Calculated properties

MS1 run on MgY2O4 (Cmce) finished: atomic volume = 12.4 Å³ per atom
WC run on L12 Fe3Ga (Pm-3m) finished: orbital magnetic moment μL of the most magnetic species = 0.075 μB
PET-OMat-S (machine-learned potential) run on Sn3Ge2Si7 (P3m1) finished: atomic volume = 24.6 Å³ per atom
SevenNet-l3i5 (machine-learned potential) run on GeSiC (P-3m1) (remark: doubtful: it includes the strain energy of another functional's geometry) finished: enthalpy of formation = 0.15 eV atom⁻¹
r2SCAN run on ordered Mg0.5Cd0.5S0.25Se0.75 (P3m1) finished: θD from elastic constants = 222.2 K
r2SCAN run on BiAsTe (Pnma), on the lattice of BiAsSe finished: calculated band gap = 0.00 eV
rVV10 run on C5H5Cl3Ti (P21/m), under 1.5 GPa finished: atomic volume = 12.8 Å³ per atom [experimental value: C5H5Cl3Ti (P21/m) at ambient pressure: volume 14.71 Å³/atom (296 K, diffraction)]
PET-OMat-S (machine-learned potential) run on NiAg2Cu3Sn6 (P3m1) finished: elastic stiffness coefficient c44 = 31.24 GPa, Poisson's ratio νH in the Hill approximation = 0.354, longitudinal sound velocity vl (polycrystalline) = 3.465 km/s, transverse elastic wave velocity in the polycrystal = 1.645 km/s, θD from elastic constants = 201.2 K
SCAN run on NaLaIn2I6 (R3) finished: hole effective mass mh* harmonically averaged over directions = 1.315 m_0
HLE17 run on Sc7BiO4Te8 (I4mm) finished: average DOS within approximately ±0.4 eV of the Fermi level = 0.196 states/eV per atom
PBEsol run on Tl2FeSe2 (Ibam) (remark: not the ground state; doubtful: it relaxed to a cell whose proportions differ from the given one's by over 8%) finished: largest local spin magnetic moment μ_spin = 2.863 μB
r2SCAN run on ScInGaAlO6 (R3) finished: calculated minimum direct band gap = 3.369 eV
HSE12s run on RhPd3 (Pmmm) finished: calculated band gap = 0.00 eV
TPSS run on AgAlS2 (P3m1), +4.5% shear strain between [1-100] and [0001] finished: calculated minimum direct band gap = 2.015 eV [experimental value: unstrained AgAlS2 (chalcopyrite, I-42d): band gap 3.13 eV]
PBEsol run on Ge2Sn7C3 (Cm) finished: enthalpy of formation = 0.54 eV atom⁻¹
PBEsol run on Nb2Co4Si3 (P-3m1) finished: atomic volume = 12.5 Å³ per atom